Simulation summary

LDA run on ordered In0.5Ga0.5Se (Cm) finished: calculated Eg = 0.7 eV
PBE+D4 run on CuPN2 (I-42d), (110) facet, thickness t = 6.2 Å finished: calculated Eg = 1.5 eV
PBE run on InGaAl2P4 (R3m), (11-20) surface, 3.9 Å film finished: calculated Eg = 2.1 eV
LDA run on ordered Hf0.5Zr0.5Se2 (C2/m), freestanding sheet, 3 layers thick finished: calculated Eg = 0.2 eV
HSE06@PBE run on Hf2ZrSi3N8 (P1) finished: calculated Eg = 4.0 eV
LDA run on W-Mo compound W2Mo (Cmme), (110) facet, thickness t = 3.8 Å finished: calculated Eg = 0.0 eV
PBE0@PBE run on sodium strontium arsenide (NaSrAs) (P-62m), (10-10) facet, thickness t = 13.5 Å finished: calculated Eg = 1.7 eV
LDA run on In3GaPSb3 (Pmm2) finished: calculated Eg = 0.0 eV
PBE run on CsTlP2S6 (Imm2), (100) surface, 10.6 Å film finished: calculated Eg = 1.6 eV
HSE06@PBE run on Sb2SSeTe (R3m), freestanding sheet, 2 layers thick finished: calculated Eg = 0.6 eV
HSE06@PBE run on AlBP2 (P3m1), (11-20) surface, 13.9 Å film finished: calculated Eg = 1.2 eV
LDA run on chalcopyrite AgGaSe2 (I-42d), (110) surface, 4.2 Å film finished: calculated Eg = 2.1 eV [observed: bulk AgGaSe2 (I-42d): band gap 1.83 eV]
LAK run on hafnium zirconium titanium nitride (Hf2Zr2TiN5) (Immm) finished: calculated Eg = 0.0 eV
PBEsol run on Li2MnO2F (Cc) finished: calculated Eg = 0.3 eV
PBE run on yttrium aluminum nitride (YAl3N4) (R-3m) finished: calculated Eg = 0.5 eV
HSEsol run on yttrium lutetium scandium oxide (YLuSc2O6) (R3) finished: calculated Eg = 6.0 eV